With r2SCAN+rVV10, we obtain for Cd2SbAt (I-42d, tetragonal) an electron density-of-states effective mass of 0.069 m_0, an effective DOS Nc (T = 300 K) of 4.5e+17 per cm³, an energy separation to the next conduction band of 1.67 eV, a hole effective mass of 0.62 m_0, a density of states effective mass of holes of 2.7 m_0 and a valence band effective density of states Nv at 300 K of 1.1e+20 per cm³.
With HSE06 hybrid DFT, we obtain for PbReO4F (C2/m, monoclinic) a calculated Eg (direct) of 4.49 eV, a calculated electronic band gap Eg with SOC included of 4.16 eV and a calculated lowest direct energy gap with spin–orbit effects of 4.37 eV.
Calculations on CsRb2Ga9 (I-4m2, tetragonal) with r2SCAN meta-GGA yield a first-neighbor distance r(Ga–Ga) of 2.45 Å, a nearest-neighbour Cs–Ga distance of 3.65 Å and a first-neighbor distance r(Rb–Rb) of 3.70 Å.
With r2SCAN+rVV10, we obtain for BiSnSe (Cm) an imaginary part of the interband dielectric function at 3 eV of 20 and an imaginary part of the interband dielectric function at 5 eV of 5.5.
Calculations on Mn2TiSn (Fm-3m) with r2SCAN meta-GGA yield a Fermi-level density of states of 0.64 per eV per atom.
With r2SCAN meta-GGA, we obtain for CeCdPa2O8 (I-4m2, tetragonal) a nearest-neighbour Pa–O distance of 2.29 Å, a nearest-neighbour Ce–O distance of 2.35 Å and a nearest-neighbour Cd–O distance of 2.41 Å.
Calculations on TiCu4ZnAl2 (I41/amd, tetragonal) with r2SCAN meta-GGA yield a worst-axis ρ0λ of 41.7 ×10⁻¹⁶ Ω m².
With r2SCAN meta-GGA, we obtain for Hf3CoIn (P21/m, monoclinic) a real part of the relative permittivity at 633 nm of 2.7 and an imaginary permittivity ε″ at 633 nm of 21.
Calculations on La3AuAl3 (C2/m, monoclinic) with r2SCAN meta-GGA yield a number of electrons in occupied 3p states per Al atom of 2.2 and an occupied Al 3p band center relative to the Fermi level of -1.69 eV.
Calculations on AgNiRuF6 (P-31c, trigonal) with r2SCAN+U yield a CBM effective mass of 31.00 m_0.
Calculations on BaAu2SnS4 (C2221, orthorhombic) with r2SCAN+rVV10 yield an electric field gradient Vzz at Ba of 5.35 ×10²¹ V/m², a Ba-site field-gradient asymmetry parameter of 0.32, a magnitude of CQ(Ba) of 30.5 MHz, a position of the highest-frequency peak in the barium NQR spectrum of 15.5 MHz, an electric field gradient Vzz at Sn of 2.76 ×10²¹ V/m² and a Sn-site field-gradient asymmetry parameter of 0.21.
With r2SCAN meta-GGA, we obtain for B11 TiAu a mean atomic volume of 16.8 Å3/atom. In the lab, TiAu (Pm-3m) shows a volume of 17.23 Å³/atom (diffraction).